PdNiGe2 [P21/m] (in the PdNiSi2 lattice) was studied in PBEsol, where its electronic density of states near the Fermi level (within about 0.2 eV) equals 0.296 states/eV per atom.
SnNiPF [P4/mmm] (at 4 GPa) was studied in LDA (VWN), where its electronic density of states near the Fermi level (within about 0.2 eV) equals 1.035 states/eV per atom, its Fermi-surface average of v_F equals 2.384 10⁵ m/s, its near-E_F spin polarization equals -76.05 % and its maximum spin magnetic moment on a single atom equals 0.619 μ_B.
Within PBE, PtNiCu2Al4 [Pmmm] is found to have an electronic density of states near the Fermi level (within about 0.2 eV) of 0.246 states/eV per atom.
BaSb2 [P21/m] was studied in PBEsol (remark: doubtful), where its electronic density of states near the Fermi level (within about 0.2 eV) equals 0.141 states/eV per atom.
RuIrGeSi [P4mm] (+1% (001) biaxial strain) was studied in optB88-vdW, where its electronic density of states near the Fermi level (within about 0.2 eV) equals 0.609 states/eV per atom, its Fermi-surface average of v_F equals 4.039 10⁵ m/s, its strain energy per atom equals 3.103 meV/atom and its average in-plane stress (tensile positive) equals 2.884 GPa.
Within MS2, rock-salt NbC is found to have an electronic density of states near the Fermi level (within about 0.2 eV) of 0.353 states/eV per atom and a Fermi-surface average of v_F of 8.407 10⁵ m/s.
Within rev-vdW-DF2, TaWC2 [R-3m] (+1.2% strain applied along the [1-100] axis) (remark: doubtful: the k-mesh, or the interpolation on it, may be too coarse) is found to have an electronic density of states near the Fermi level (within about 0.2 eV) of 0.381 states/eV per atom.
CrB-type NdGa was studied in PBE, where its electronic density of states near the Fermi level (within about 0.2 eV) equals 2.478 states/eV per atom, its Fermi-surface average of v_F equals 1.163 10⁵ m/s, its near-E_F spin polarization equals 52.81 % and its maximum spin magnetic moment on a single atom equals 3.159 μ_B.
CaCu2Bi2 [P-3m1] was studied in PBEsol, where its electronic density of states near the Fermi level (within about 0.2 eV) equals 0.365 states/eV per atom.
ZrTiN2 [R-3m] (-2.4% (0001) biaxial strain) was studied in r²SCAN, where its electronic density of states near the Fermi level (within about 0.2 eV) equals 0.370 states/eV per atom.
Within WC, a sheet of TiTe2 is found to have an electronic density of states near the Fermi level (within about 0.2 eV) of 0.472 states/eV per atom.
Within PBE, Pt3Pd3Si2 [Pmmm] is found to have an electronic density of states near the Fermi level (within about 0.2 eV) of 0.330 states/eV per atom.
Within PBEsol, K2TaCl6 [Fm-3m] is found to have an electronic density of states near the Fermi level (within about 0.2 eV) of 0.796 states/eV per atom.
NbWAl6 [P4/mmm] (P = 12 GPa) was studied in rev-vdW-DF2, where its electronic density of states near the Fermi level (within about 0.2 eV) equals 0.407 states/eV per atom.
Li5ScN2Te [P4/mmm] was studied in rSCAN (remark: doubtful), where its electronic density of states near the Fermi level (within about 0.2 eV) equals 0.044 states/eV per atom.
Within PBEsol, AgCu4NiSn2 [R3m] (P = 4 GPa) is found to have an electronic density of states near the Fermi level (within about 0.2 eV) of 0.300 states/eV per atom.
Si4GeSn3 [P2] was studied in LDA, where its electronic density of states near the Fermi level (within about 0.2 eV) equals 0.023 states/eV per atom.
Zn4Sb2S [P4/mmm] was studied in WC, where its electronic density of states near the Fermi level (within about 0.2 eV) equals 0.366 states/eV per atom.
Within PBE, CuZr [Cm] (-0.75% (001) biaxial strain) is found to have an electronic density of states near the Fermi level (within about 0.2 eV) of 1.044 states/eV per atom, a strain energy per atom of 0.873 meV/atom and an average in-plane stress (tensile positive) of -0.724 GPa.
Within PBEsol, Co2PtPd2Ni3 [Pmm2] (+4.5% [001]/[100] shear strain) is found to have an electronic density of states near the Fermi level (within about 0.2 eV) of 1.433 states/eV per atom, a near-E_F spin polarization of -73.63 %, a maximum spin magnetic moment on a single atom of 1.871 μ_B, a strain energy per atom of 9.891 meV/atom and a shear stress of 5.750 GPa.
CoSe [P63/mmc] was studied in PBEsol, where its electronic density of states near the Fermi level (within about 0.2 eV) equals 0.902 states/eV per atom and its Fermi-surface average of v_F equals 3.191 10⁵ m/s.
In [I4/mmm] was studied in PBE+D3(BJ), where its electronic density of states near the Fermi level (within about 0.2 eV) equals 0.477 states/eV per atom, its Fermi-surface average of v_F equals 14.56 10⁵ m/s, its C11 equals 38.60 GPa, its C12 equals 43.32 GPa, its C13 equals 38.81 GPa and its C33 equals 41.65 GPa. Experimentally, it has a C11 of 45.35 GPa (tetragonal, single crystal, 300 K, adiabatic), a C12 of 39.5 GPa (single crystal, 293 K), a C13 of 40.5 GPa (single crystal, 293 K) and a C33 of 44.6 GPa (tetragonal, In type).
Within PBEsol, Pt2GeSi [P4/mmm] is found to have an electronic density of states near the Fermi level (within about 0.2 eV) of 0.496 states/eV per atom and a Fermi-surface average of v_F of 6.510 10⁵ m/s.
Within r²SCAN, orthorhombic PdSi (+2.4% (010) biaxial strain) is found to have an electronic density of states near the Fermi level (within about 0.2 eV) of 0.260 states/eV per atom.
LaRu2Ge2 [I4/mmm] was studied in PBE, where its electronic density of states near the Fermi level (within about 0.2 eV) equals 0.465 states/eV per atom.
WP2 [C2/m] (+6.75% [010]/[001] shear strain) was studied in PBEsol, where its electronic density of states near the Fermi level (within about 0.2 eV) equals 0.219 states/eV per atom, its strain energy per atom equals 15.69 meV/atom and its shear stress equals 4.822 GPa.
Within PBE, TaRu [R-3m] is found to have an electronic density of states near the Fermi level (within about 0.2 eV) of 1.185 states/eV per atom and a Fermi-surface average of v_F of 4.270 10⁵ m/s.
Within AM05, simple cubic Bi is found to have an electronic density of states near the Fermi level (within about 0.2 eV) of 0.552 states/eV per atom, a Fermi-surface average of v_F of 16.93 10⁵ m/s, a VRH shear modulus G of 17.31 GPa, a polycrystalline Young's modulus (Hill) of 46.68 GPa, a C11 of 133.2 GPa and a C12 of 10.37 GPa. Experiment gives Bi (R-3m) a shear modulus of 12 GPa and a Young's modulus of 32 GPa (in tension).
4H-Ag [P63/mmc] (initial space group P63/mmc) was studied in PBEsol, where its electronic density of states near the Fermi level (within about 0.2 eV) equals 0.272 states/eV per atom, its Fermi-surface average of v_F equals 13.61 10⁵ m/s, its unscreened plasma energy averaged over polarisation directions equals 8.972 eV, its intraband plasma energy for polarisation parallel to the basal plane equals 8.947 eV, its c-axis Drude plasma frequency equals 9.023 eV and its direction-averaged resistivity scaling figure of merit (ρ_0λ) equals 8.514 10⁻¹⁶ Ω m². Measurements on Ag (Fm-3m) find a plasma energy of 9.17 eV (Drude fit to measured dielectric function) and a plasma energy of 8.9 eV (Drude fit to optical data). Measurements on Ag (phase not stated) find a plasma energy of 9.01 eV (Drude fit to measurements, epsilon infinity taken as 1).
RuNiSi4 [R-3m] was studied in r²SCAN, where its electronic density of states near the Fermi level (within about 0.2 eV) equals 0.324 states/eV per atom.
rutile VO2 (P = 3 GPa) was studied in PBE, where its electronic density of states near the Fermi level (within about 0.2 eV) equals 0.498 states/eV per atom, its near-E_F spin polarization equals 95.52 %, its maximum spin magnetic moment on a single atom equals 1.046 μ_B and its enthalpy relative to anatase equals -48.06 meV/atom.
Ir2NiCuAl4 [Cmmm] was studied in PBE, where its electronic density of states near the Fermi level (within about 0.2 eV) equals 0.319 states/eV per atom.